Simulation summary

Experiment gives bulk BiSI (Pnma) a smallest direct gap of 1.63 eV (room-temperature photoluminescence peak). At the HSE06@PBE level, a (010)-oriented surface of demicheleite-(I) (bismuth thioiodide) (6.2 Å film) shows a theoretical smallest direct gap of 2.269 eV. Experimentally, BaSe3 (P-421m) has a band gap of 1.6 eV (powder, optical absorption edge). According to PBEsol, BaSe₃ (barium triselenide) (P-42₁m) has a theoretical widest gap near the Fermi level of 0.939 eV and a theoretical gap between filled and empty levels of 0.939 eV. Experiment gives GaS (P63/mmc) a formation enthalpy of -194.1 kJ/mol (298 K). According to PBEsol, GaS (gallium monosulfide) (Pnnm) has a formation energy of -0.60 eV/atom. At the PBE level, the Cs₂HfS₃(010) surface (P2₁/m) (7.7 Å film) shows an electron affinity of 1.73 eV. At the PBE level, the (001) surface of AgCuSn (I4/mmm) (6.4 Å film) shows a mean distance to the nearest neighbour of 2.729 Å, a distance between the film's outermost nuclei of 3.624 Å and a shortest distance between two atoms of 2.703 Å. According to r2SCAN, a freestanding sheet of AlIn₅Te₃Se₃ has an energy of mixing from In2TeSe and Al2TeSe as such sheets of -6.035 meV/atom. At the PET-OMat-S (machine-learned potential) level, the (110) surface of L10 CoNi (P4/mmm) (6.9 Å film) shows a surface energy of 2.50 J/m2. At the PBE0@PBE level, a (11-20)-oriented film of LiGaS₂ (lithium gallium disulfide) (about 8 Å thick (on the ordered crystal's own axes)) shows an ionization potential of 7.20 eV. In experiments on Si (Fd-3m), the band gap is 1.11 eV (300 K). At the PBE level, Si (elemental silicon) (P-1) shows a theoretical widest gap near the Fermi level of 0.242 eV and a theoretical gap between filled and empty levels of 0.242 eV. As measured, Ga2O3 (β) has an electron affinity of 4 eV (bulk). At the PBE0@PBE level, the alpha-gallia(0001) surface (R-3c) (6.8 Å film) shows an electron affinity of 3.52 eV. According to PBE, N-site O (O(N)) (next to 4 Hf, 1 Ti and 1 Zr) in HfZrTiN₃ (I4mm) (16.7% O) has a lattice constant a of 3.170 Å, a lattice constant c of 13.50 Å, a mean distance from the doped site to its 6 nearest neighbours of 2.294 Å and a change in volume per atom of 0.258 %. At the MACE-MPA-0 (machine-learned potential) level, LiMgFe₄O₈ (F-43m) (remark: not the ground state) shows a shear modulus (Hill average) of 60.78 GPa, a Young's modulus (Hill average) of 157.3 GPa, a highest zone-centre vibration of the computed cell of 553.8 cm⁻¹, a Poisson's ratio (Hill average) of 0.294, a longitudinal speed of sound in a polycrystal of 7.190 km/s and a transverse speed of sound in a polycrystal of 3.884 km/s. According to PBE+D2, 1T-TiSe2 (P-3m1) has a density of states within about 0.4 eV of the Fermi level of 0.322 states/eV per atom. According to PBE, ZnGeN₂ (zinc germanium dinitride) (R3m) has a formation energy of 0.02 eV/atom. According to PET-OMAD-S (machine-learned potential), Zr₂TiN₃ (Immm) has a shear modulus (Hill average) of 131.6 GPa, a Young's modulus (Hill average) of 334.1 GPa, a highest zone-centre vibration of the computed cell of 569.6 cm⁻¹, an energy of mixing from ZrN and TiN in the Fm-3m structure of 50.69 meV/atom, a Poisson's ratio (Hill average) of 0.269 and a longitudinal speed of sound in a polycrystal of 7.807 km/s. At the PBE level, the ordered Cd₀.₄Zn₀.₆S(11-20) surface (R3m) (7.9 Å film) shows an electron affinity of 4.05 eV. At the PBE level, Co-site Ag (Ag(Co)) in CoNiAl₂ (Fm-3m) (1 in 8) shows a density of states within about 0.4 eV of the Fermi level of 0.541 states/eV per atom, a spin polarisation near the Fermi level of -14.25 %, a net spin moment of the cell of 4.448 μB and a largest spin moment on one atom of 0.586 μB. At the PBEsol level, the B1 lanthanum monoselenide(110) surface (12.7 Å film) shows a density of states within about 0.2 eV of the Fermi level of 0.518 states/eV per atom. Experimentally, bulk InGaO3 (β-Ga2O3 type, C2/m) has a band gap of 3.3 eV (approximate). According to PBE0@PBE, the InGaO₃(0001) surface (R-3) (14.3 Å film) has a theoretical smallest direct gap of 3.782 eV. According to PBEsol, a neutral In vacancy in YSc2InN4 (R-3m) (32-atom cell) has a theoretical widest gap near the Fermi level of 0.937 eV and a theoretical gap between filled and empty levels of 0.000 eV. At the PET-OMat-S (machine-learned potential) level, ZrW₃O₈ (P1) (remark: doubtful: it relaxed to a cell whose proportions differ from the given one's by over 8%) shows a bulk modulus of 216 GPa. At the GFN1-xTB (tight binding) level, B₄P₃N (Pm-3m) shows a bulk modulus of 208 GPa. At the PBEsol level, Fe substituting for Cr in WCr2P3 (P-6m2) (1 in 8) shows a substitution energy of 0.49 eV. As measured, bulk ZnSnSb2 (I-42d) has a band gap of 0.4 eV. According to HSE03, a (110)-oriented surface of ZnSnSb₂ (zinc tin antimonide) (I-42d) (6.7 Å film) (remark: doubtful: the gap is so narrow that the bands may be crossed or inverted) has a theoretical band gap of 0.14 eV. At the r2SCAN level, ordered Ga₀.₂Al₀.₈P₀.₂Sb₀.₈ (R3m) shows a theoretical band gap of 0.49 eV. According to r2SCAN, MnP-type PdGe (Pnma) has a density of states within about 0.4 eV of the Fermi level of 0.249 states/eV per atom. Experiment gives AlN (P63mc) an electron affinity of 1.9 eV. At the PBEsol level, the wurtzite aluminium nitride(10-10) surface (13.5 Å film) shows an electron affinity of 3.01 eV. At the r2SCAN+rVV10 level, the vacancy-ordered double perovskite Rb₂WCl₆(111) surface (11.4 Å film) shows a density of states within about 0.2 eV of the Fermi level of 1.266 states/eV per atom. At the MACE-MPA-0 (machine-learned potential) level, the Hf₂TiC₂O(110) surface (I4/mmm) (6.8 Å film) shows a surface energy of 1.76 J/m2. At the PET-OMat-S+D3(BJ) (machine-learned potential) level, a sheet of tetradymite-type Bi2Te2Se (R-3m) (1 layer) shows a cleavage energy of 0.40 J/m2. According to PBEsol, P substituting for O (6-fold site) in Sr2ZrTiO6 (I4/m) (1 in 24) has a substitution energy of 7.55 eV. According to r2SCAN, the neutral Mg vacancy (V(Mg)) (site 2 of 2) in Mg₄CdZnO₆ (P2/m) (24-atom cell) has a net spin moment of the cell of 2 μB and a largest spin moment on one atom of 0.403 μB.